First-principles data

Ni₃MnS₄ [P4̄3m]; DFT-HSE06; lowest zone-center optical phonon frequency (negative if imaginary): 126.0 cm-1
GaNaCs₂I₄ [P2/m]; DFT-PBEsol; lowest zone-center optical phonon frequency (negative if imaginary): 22.13 cm-1; one-third of the trace of the high-frequency dielectric tensor: 3.859; mean long-wavelength refractive index: 1.964
Co₂TaTiSi₂ [Amm2], biaxially strained by -3.6% in the (010) plane, cell otherwise fixed; DFT-PBEsol; electronic DOS in a window of about ±0.2 eV centered on the Fermi energy: 0.714 states/eV per atom; energy relative to the unstrained structure: 46.45 meV atom⁻¹; half-trace of the in-plane stress tensor (compression negative): -17.65 GPa
2H-SiC, +1.2% uniaxial strain parallel to [11̄00]; SevenNet-l3i5 (machine-learned potential); volume: 10.6 Å^3/atom [measured: unstrained SiC (P63mc): volume 10.34 Å³/atom (diffraction)]
VZrI₆ [P3̄1m], P = 4 GPa; r²SCAN+D3(BJ) (remark: not the ground state); lowest zone-center optical phonon frequency (negative if imaginary): 66.41 cm-1
Ge2Sn2S3Se [Cm]; DFT (LDA) (remark: doubtful: it includes the strain energy of another functional's geometry); enthalpy of formation: -0.40 eV atom⁻¹
Te [P3₁21], -1% uniaxial strain parallel to [0001]; PBEsol+D3 (remark: doubtful: it relaxed to a cell whose proportions differ from the given one's by over 8%; without LO-TO splitting); highest optical phonon frequency at Γ: 129 cm-1 [measured: unstrained Te (P3221): highest zone-centre phonon 141 cm⁻¹ (Raman at room temperature)]
Hg₃BeSe₂Te₂ [Cmm2]; GAM; enthalpy of formation: 0.00 eV atom⁻¹
NaSnBr3 [Cmc21], +1.5% biaxial strain in the (010) plane; r²SCAN+rVV10; volume: 32.1 Å^3/atom
Cd2GeSe4 [I-42m]; DFT-PBEsol (remark: doubtful); static k value: 10.6
Ga₂In₂BAs₅ [I4̄m2], +4.5% strain along the [110] axis, no transverse cell relaxation; DFT-PBEsol; lowest zone-center optical phonon frequency (negative if imaginary): 43.90 cm-1
ZnMg₃Na₂K₂P₄ [Fmm2]; DFT-r2SCAN; avg. distance from Zn to its 4 NNs: 2.548 Å
La2SSeH2 [P-3m1]; DFT-PBEsol (remark: without LO-TO splitting); highest optical phonon frequency at Γ: 1054 cm-1
FeB [Cmcm], +4.5% [100]/[001] shear strain; DFT-HSE06 (remark: doubtful: the cells may be in different spin or electronic states, so their differences needn't come from the stated change); electronic DOS in a window of about ±0.2 eV centered on the Fermi energy: 0.255 states/eV per atom; spin polarisation in the vicinity of the Fermi level: -22.82 %; largest atomic spin magnetic moment: 2.950 μB; energy relative to the unstrained structure: 6.562 meV atom⁻¹; shear stress σs: 7.240 GPa [measured: unstrained FeB (Pnma): ordered moment 1.1 μB (for Fe, 4 K, magnetisation)]
GeSi₈C [R3m], +1% (101̄0) biaxial strain; DFT-r2SCAN; volume: 18.7 Å^3/atom
MoNbAs₂ [P3m1]; DFT-PBEsol; single-crystal elastic constant C33: 369.2 GPa; single-crystal elastic constant C44: 188.6 GPa; Poisson's ratio (Hill): 0.253; longitudinal wave velocity of the polycrystalline aggregate: 6.232 km/s; polycrystalline shear wave velocity: 3.584 km/s; Debye temperature from elastic wave velocities: 466.1 K
black P [Cmce], -0.75% uniaxial strain along [100]; r²SCAN+D3(BJ); lattice parameter a: 3.271 Å; cell length b: 10.62 Å; c lattice constant: 4.466 Å; volumetric mass density: 2.651 g/cm³; average nearest-neighbor distance: 2.201 Å; shortest P–neighbor distance in the first coordination shell: 2.201 Å [measured: P (oC8, Cmce): a = 3.32 Å (on the paper's own axes); unstrained P (black phosphorus, Cmce): density 2.699 g/cm³ (293 K)]
MgRb₂GeTe₄ [I4̄2m], +1.6% (100) biaxial strain; DFT-PBEsol; lowest zone-center optical phonon frequency (negative if imaginary): 42.64 cm-1
PtN₂O₂ [R3̄m], +3% (0001) biaxial strain; rev-vdW-DF2; energy relative to the unstrained structure: 16.74 meV atom⁻¹; half-trace of the in-plane stress tensor (compression negative): 6.538 GPa
NbAlO₄ [Pnc2], +0.8% uniaxial strain parallel to [100]; DFT-HSE06 (remark: without LO-TO splitting); highest optical phonon frequency at Γ: 895 cm-1
Al₉NbTaHf [Fmm2]; GAM; volume: 15.9 Å^3/atom
RhLa₂ [R3̄m]; PET-MAD-S 1.6 (machine-learned potential); shear modulus (VRH average): 14.93 GPa; modulus of elasticity (Hill average): 39.58 GPa; single-crystal elastic constant C11: 66.77 GPa; single-crystal elastic constant C12: 44.15 GPa; single-crystal elastic constant C13: 23.28 GPa; single-crystal elastic constant C33: 43.82 GPa
AuAg₂Ti [Fmmm]; DFT-HSE06; theoretical E_gap: 0.00 eV
La2Ni2ON3 [Fmmm]; DFT-PBEsol; volume: 12.7 Å^3/atom